{"compound": "cubic CHfZr3", "space_group": "Pm-3m, no. 221", "system": "in the unit cell of HfZr3O", "method": "DFT (PBEsol)", "calculated band gap [eV]": 0.0}
{"compound": "MgCdZn2O4", "space_group": "I-4m2", "system": "+2% biaxial strain in the (001) plane", "method": "hybrid DFT (HSE06)", "calculated band gap [eV]": 2.0}
{"compound": "monoclinic Hf3S5Se", "space_group": "Cm, no. 8", "observed": "Hf3S5Se (alloy, P-3m1): band gap 1.73 eV (300 K, optical absorption edge)", "method": "HSEsol", "calculated band gap [eV]": 1.6}
{"compound": "BiSAt", "space_group": "P21/m", "system": "+4.5% uniaxial strain along [100], other dimensions held", "method": "DFT-LDA", "calculated band gap [eV]": 1.3}
{"compound": "wurtzite BeS", "system": "under an applied pressure of 8 GPa", "observed": "BeS (F-43m) at ambient pressure: band gap 5.5 eV", "method": "HSE12s", "calculated band gap [eV]": 4.4}
{"compound": "SnBrI3", "space_group": "P21", "system": "at 2 GPa", "method": "HSE06+D3(BJ)", "remark": "doubtful", "calculated band gap [eV]": 2.3}
{"compound": "MgHgO2", "space_group": "R-3m", "system": "+2% uniaxial strain along [1-100]", "method": "hybrid DFT (HSE06)", "calculated band gap [eV]": 3.2}
{"compound": "tetragonal CHfN3Zr3", "space_group": "P4mm, no. 99", "method": "DFT (PBEsol)", "calculated band gap [eV]": 0.0}
{"compound": "tetragonal ordered Mg0.5Cd0.5SnP2", "space_group": "I-4, no. 82", "method": "hybrid DFT (HSE06)", "calculated band gap [eV]": 1.7}
{"compound": "monoclinic Br3Te", "space_group": "Cm, no. 8", "method": "r2SCAN+D4", "calculated band gap [eV]": 2.3}
{"compound": "tetragonal Ca2NSbZn", "space_group": "P4/mmm, no. 123", "method": "hybrid DFT (HSE06)", "calculated band gap [eV]": 0.0}
{"compound": "tetragonal CoMn8", "space_group": "I4/mmm, no. 139", "system": "in the unit cell of CoNi8", "method": "hybrid DFT (HSE06)", "calculated band gap [eV]": 0.0}
{"compound": "Co2Ni2AsP", "space_group": "Imma", "method": "DFT (PBEsol)", "calculated band gap [eV]": 0.0}
{"compound": "orthorhombic As3SSc4", "space_group": "Cmmm, no. 65", "system": "ε_biax = -1% in the (001) plane", "method": "hybrid DFT (HSE06)", "calculated band gap [eV]": 0.0}
{"compound": "orthorhombic ordered Ta3Mo0.5W1.5", "space_group": "Amm2, no. 38", "method": "HISS", "calculated band gap [eV]": 0.0}
{"compound": "FeSi2", "space_group": "P4/mmm", "system": "+2% uniaxial strain along [001]", "observed": "unstrained FeSi2 (beta (orthorhombic), Cmce): band gap 0.81 eV (single crystal, 4 K, optical transmission)", "method": "hybrid DFT (HSE06)", "calculated band gap [eV]": 0.0}
{"compound": "cubic LuOY3", "space_group": "Pm-3m, no. 221", "method": "hybrid DFT (HSE06)", "calculated band gap [eV]": 0.0}
{"compound": "trigonal O6PbRuTe", "space_group": "P312, no. 149", "system": "ε_biax = +2% in the (0001) plane", "method": "hybrid DFT (HSE06)", "calculated band gap [eV]": 1.8}
{"compound": "tetragonal AgMgSn2", "space_group": "P4/mmm, no. 123", "method": "rMS-RPBEl", "calculated band gap [eV]": 0.0}
{"compound": "tetragonal AlPtSi", "space_group": "P4/nmm, no. 129", "system": "in the unit cell of PtGaSi", "method": "HSE03+SOC", "calculated band gap [eV]": 0.0}
{"compound": "orthorhombic BiIZn", "space_group": "Cmcm, no. 63", "system": "uniaxially strained by +0.8% along [001]", "method": "PBEsol0", "remark": "doubtful", "calculated band gap [eV]": 1.0}
{"compound": "tetragonal CuRh2Si2", "space_group": "P4/mbm, no. 127", "method": "hybrid DFT (HSE06)", "calculated band gap [eV]": 0.0}
{"compound": "trigonal AlN3Sc2", "space_group": "P-3m1, no. 164", "system": "ε_biax = -0.5% in the (0001) plane", "method": "HSEsol", "calculated band gap [eV]": 1.3}
{"compound": "trigonal Pt2S3Se3Ta", "space_group": "P3m1, no. 156", "system": "uniaxially strained by -2.4% along [1-100]", "method": "optB86b-vdW", "calculated band gap [eV]": 0.0}
{"compound": "RbSrCO3F", "space_group": "P-6m2", "method": "r2SCAN+D3(BJ)-ATM", "calculated band gap [eV]": 4.8}
{"compound": "Ba3Mg2ZnCu6", "space_group": "C2/m", "method": "AM05", "calculated band gap [eV]": 0.0}
{"compound": "tetragonal InNSc2Y", "space_group": "P4/mmm, no. 123", "method": "DFT (r2SCAN)", "calculated band gap [eV]": 0.0}
{"compound": "cubic CdH6IrNa", "space_group": "F-43m, no. 216", "method": "DSH", "calculated band gap [eV]": 5.4}
{"compound": "MgCd4S2Se3", "space_group": "Imm2", "system": "+3% biaxial strain in the (001) plane, other dimensions held", "method": "r2SCAN0", "remark": "doubtful: the k-mesh, or the interpolation on it, may be too coarse", "calculated band gap [eV]": 2.7}
{"compound": "rhombohedral ordered Ga0.8Al0.2P0.4As0.6", "space_group": "R3m, no. 160", "system": "ε_biax = +3% in the (0001) plane, all other strains zero", "method": "DFT (PBEsol)", "calculated band gap [eV]": 0.6}
{"compound": "ZnRh2In", "space_group": "Fm-3m", "method": "hybrid DFT (HSE06)", "calculated band gap [eV]": 0.0}
{"compound": "trigonal MgPbSe2", "space_group": "P-3m1, no. 164", "method": "HLE17", "calculated band gap [eV]": 1.3}